Simulation summary

## vanadium zirconium sulfide V3ZrS8 (R-3m)
LDA results
average DOS within approximately ±0.4 eV of the Fermi level: 0.708 states/eV per atom
near-E_F spin polarization: 22.92 %
highest spin moment of any atom: 0.518 Bohr magnetons

## C13H11Br2N2Sb (Cm), under biaxial strain of +0.8% in the (001) plane
HSE06 results
volume: 15.0 A^3/atom
lab value: unstrained C13H11Br2N2Sb (Cm): volume = 12.23 Å³/atom (120 K, diffraction)

## Ba2SbBr (R-3m)
r2SCAN results
Hill-averaged shear modulus G_H: 13.11 GPa
polycrystalline Young's modulus (Hill): 32.87 GPa
C11: 44.99 GPa
C12: 15.05 GPa
C13: 15.51 GPa

## ordered SnS0.2Te0.8 (R-3m), under biaxial strain of -1% in the (10-10) plane
r2SCAN results
lattice strain perpendicular to the (10-10) planes: 0.863 %

## strontium chloride (SrCl2) (Pnnm)
PBEsol results
volume: 32.6 A^3/atom
lab value: SrCl2 (Fm-3m): volume = 28.30 Å³/atom (diffraction)

## Np-Ni-Pb compound NpNi2Pb2 (I4/mmm)
HLE17 results
net spin moment: 0.00 μB/atom

## Co-Fe compound CoFe7 (Fm-3m)
EAM (force field) results
volume: 11.7 A^3/atom

## La-Sr-Pd compound LaSr3Pd (I4mm)
HSE06 results
remark: without LO-TO splitting
highest-frequency Γ mode without LO–TO splitting: 141 cm⁻¹

## C6H10O3 (P32), at 8 GPa
G0W0+BSE results
binding energy E_b of the lowest-energy direct exciton: 2.376 eV
E_opt (first bright exciton): 6.354 eV
BSE refractive index at 589 nm: 1.699

## Ce-Au-Ga compound CeAu2Ga2 (I4/mmm), at the lattice parameters of CeAu2Si2
PBEsol results
reflectance at 589 nm: 62.20 %
refractive index n (λ = 589 nm): 1.839
extinction coefficient k at 589 nm: 3.376
refractive index n (λ = 193 nm): 1.273
extinction coefficient k at 193 nm: 2.294

## scandium gallium tantalum oxide ScGaTa2O8 (Cm)
r2SCAN results
calculated E_g^dir: 4.807 eV

## MnPd2Li (Fm-3m), on the lattice of MnPd2Ga
PBEsol results
average DOS within approximately ±0.2 eV of the Fermi level: 0.290 states/eV per atom
average Fermi velocity: 6.738 10⁵ m/s
near-E_F spin polarization: -6.13 %
highest spin moment of any atom: 3.772 Bohr magnetons

## Cu3AsSe4 (P-43m)
MS2 results
remark: doubtful: it includes the strain energy of another functional's geometry
E_form: -0.07 eV/atom
lab value: Cu3AsSe4 (I-42m): formation enthalpy = -150 kJ/mol (at 298 K, by electromotive force measurements)

## CaInNO (Pca21)
PBEsol results
remark: doubtful
hole effective mass (harmonic mean over directions): 2.283 m_e

## beta-oxygen (R-3m)
LDA results
remark: doubtful
hole effective mass (harmonic mean over directions): 3.067 m_e

## Co-Ni-Cu compound CoNiCu6 (Cmmm)
HSE06 results
net spin moment: 0.35 μB/atom

## ZnAl2GeO6 (R3)
LDA results
E_form: -2.79 eV/atom

## C52H62Si2 (P-1), 1.5 GPa
LDA results
calculated band-gap energy: 0.53 eV

## ordered Sr0.5Ca0.5AgAs0.5P0.5 (P-3m1), under biaxial strain of +1.5% in the (0001) plane
HSE06 results
volume: 23.4 A^3/atom

## IrPt4Ag3 (P3m1), +0.5% biaxial strain in the (0001) plane
PET-OMat-S (machine-learned potential) results
strain energy: 0.798 meV per atom
mean biaxial stress (tension positive): 1.565 GPa

## ZrW2S5Te (P3m1)
GFN1-xTB (tight binding) results
remark: doubtful: it relaxed to a cell whose proportions differ from the given one's by over 8%
C33: 96.02 GPa
C44: 12.04 GPa
ν_VRH: 0.289

## Ni3Cu7 (C2/m), +3% biaxial strain in the (010) plane
BEEF-vdW results
average DOS within approximately ±0.2 eV of the Fermi level: 0.595 states/eV per atom

## mercury cadmium sulfide Hg2Cd5S7 (I-4m2)
LDA results
softest optical mode frequency at q = 0 (negative if unstable): 18.28 cm⁻¹

## ordered Hg0.4Mg0.6S0.2Se0.8 (R3m), +2.4% uniaxial deformation along [0001]
PBEsol results
volume: 26.8 A^3/atom

## Ti-Mn-Fe compound TiMn2Fe5 (I4/mmm)
SevenNet-l3i5 (machine-learned potential) results
E_form: -0.16 eV/atom

## BaCaPb (P4/nmm)
r2SCAN results
hole effective mass (harmonic mean over directions): 0.351 m_e
Hill-averaged shear modulus G_H: 16.24 GPa
polycrystalline Young's modulus (Hill): 40.54 GPa
C11: 53.55 GPa
C12: 5.86 GPa

## zirconium indium nitride Zr6In2N (P4/mmm), -1% uniaxial deformation along [110]
PET-OMat-S (machine-learned potential) results
volume: 20.2 A^3/atom

## ordered Sr0.5Ca0.5Se2 (P4/mmm)
HSE06 results
remark: doubtful: it includes the strain energy of another functional's geometry
ΔE relative to the C2/m configuration: 5.843 meV per atom

## calcium hafnium sulfide Ca6HfS8 (Fm-3m), +3% uniaxial deformation along [111]
r2SCAN results
hole effective mass (harmonic mean over directions): 0.678 m_e
strain energy: 5.359 meV per atom
σ_uniaxial (tensile > 0): 2.465 GPa

## strontium nickel oxide SrNi2O3 (Cmmm)
LDA results
average DOS within approximately ±0.2 eV of the Fermi level: 0.692 states/eV per atom
near-E_F spin polarization: -27.90 %
highest spin moment of any atom: 0.272 Bohr magnetons

## Mn-Pb compound Mn7Pb (Fm-3m), at the lattice parameters of Mn7Ge
LDA results
average DOS within approximately ±0.2 eV of the Fermi level: 1.998 states/eV per atom
near-E_F spin polarization: 6.71 %
highest spin moment of any atom: 2.317 Bohr magnetons

## ordered Hf1.5Zr0.5C (C2/m)
AM05 results
remark: doubtful: it includes the strain energy of another functional's geometry
E_form: -0.70 eV/atom